Computed values

Calculations on ScMoN₃ (space group Ama2) (biaxial ε_∥ = +3%, (100) plane) with MACE-MPA-0 (machine-learned potential) yield an average volume per atom of 13.8 Å³/atom.
With r²SCAN, we obtain for RbBaSrO6I (space group R3) an average volume per atom of 18.4 Å³/atom.
Calculations on Mg6CdZnSe8 (space group P4/mmm) (on the lattice of Mg6CdZnS8) with r²SCAN yield an average distance from each atom to its closest neighbor of 2.578 Å and a mean distance between the selenium site and the 6 closest atoms of 2.614 Å.
With LDA, we obtain for Cu₂CdSiSeSTe₂ (space group P1) a harmonic mean of the directional hole effective masses of 0.176 mₑ, a highest Γ-point phonon frequency of the simulation cell of 446.3 cm-1 and an enthalpy of mixing ΔH_mix from the C2 end members Cu₂CdSiS₂Te₂ and Cu₂CdSiSe₂Te₂ of 0.330 meV per atom.
With GGA-PBEsol, we obtain for MgAu₂Al (space group P6₃/mmc) a stiffness matrix element C33 of 170.2 GPa, a stiffness matrix element C44 of 43.01 GPa, a Poisson's ratio from the Hill-averaged bulk and shear moduli of 0.315, a longitudinal sound speed in the polycrystalline material of 4.111 km/s, a polycrystalline shear wave velocity of 2.136 km/s and a θ_D from the mean sound velocity of 273.3 K.
Calculations on Ba2GeS4 (space group P21/m) with PET-OMat-S (machine-learned potential) (remark: without LO-TO splitting) yield a highest phonon wavenumber at q = 0 (without LO–TO splitting) of 385 cm-1.
With HSE, we obtain for NaZn2AlS4 (space group I-42m) a lowest zone-center optical phonon frequency (negative if imaginary) of 95.46 cm-1.
With LAK, we obtain for CsKSb₂SSe₃ (space group P1) an average volume per atom of 37.4 Å³/atom.
With HSE, we obtain for PdPtH₆ (space group R-3) (+1.6% biaxial strain in (10-10), no Poisson relaxation) a lowest zone-center optical phonon frequency (negative if imaginary) of 151.9 cm-1.
With r²SCAN, we obtain for Ca2PtAu (space group Amm2) a lowest zone-center optical phonon frequency (negative if imaginary) of 66.04 cm-1.
With GGA-PBEsol, we obtain for wurtz-stannite copper zinc silicon sulfide (under an applied pressure of 5 GPa) a static k value of 9.4.
Calculations on V5Mg (space group Cmmm) (on the lattice of V5Al) with r²SCAN yield a density of states N(E) averaged over approximately E_F ± 0.2 eV of 1.013 states/eV per atom.
Calculations on YCuZn4 (space group R3m) with GGA-PBEsol yield an average volume per atom of 15.9 Å³/atom.
With r²SCAN, we obtain for Mo₃RuCN (space group C2) an average volume per atom of 12.0 Å³/atom.
With HSE, we obtain for Na₃H₂F (space group I4/mmm) an E_f of -1.08 eV/atom.
With vdW-DF3-opt2, we obtain for WAl3 (space group Pm-3m) (on the lattice of TiAl3) a lowest zone-center optical phonon frequency (negative if imaginary) of 168.2 cm-1.
Calculations on lanthanum vanadate (space group I4₁/a) with PET-OMat-S (machine-learned potential) yield a direction-averaged lattice contribution to the thermal conductivity at 300 K of 4.670 W m-1 K-1, a phonon thermal conductivity perpendicular to the c-axis at 300 K of 5.370 W m-1 K-1, a lattice thermal conductivity κ_L along c at 300 K of 3.269 W m-1 K-1 and a mean κ_lat of the monoisotopic crystal at T = 300 K of 4.674 W m-1 K-1.
With MACE-MPA-0 (machine-learned potential), we obtain for MoCu6Zn (space group P4/mmm) (remark: without LO-TO splitting) a highest phonon wavenumber at q = 0 (without LO–TO splitting) of 220 cm-1.
Calculations on CB₄Cl₆O (space group R3m) (under an applied pressure of 3 GPa) with PET-OMat-S+D3(BJ) (machine-learned potential) (remark: without LO-TO splitting) yield a highest phonon wavenumber at q = 0 (without LO–TO splitting) of 2156 cm-1.
With GGA-PBEsol, we obtain for Ag₃Al₅ (space group Amm2) a density of states N(E) averaged over approximately E_F ± 0.2 eV of 0.327 states/eV per atom.
Calculations on AuAlS₂ (space group R-3m) with PET-MAD-S 1.6 (machine-learned potential) yield an average volume per atom of 19.4 Å³/atom.
Calculations on β-aluminum titanate (biaxial ε_∥ = -0.75%, (100) plane) with GGA-PBEsol yield an average volume per atom of 10.1 Å³/atom.
With r²SCAN+SOC, we obtain for Nb3In (space group Pm-3n) an average volume per atom of 18.7 Å³/atom. Experiment gives it a volume of 18.64 Å³/atom (diffraction).
Calculations on Sc₃In₂GaN₆ (space group P3m1) with HISS yield an average volume per atom of 14.0 Å³/atom.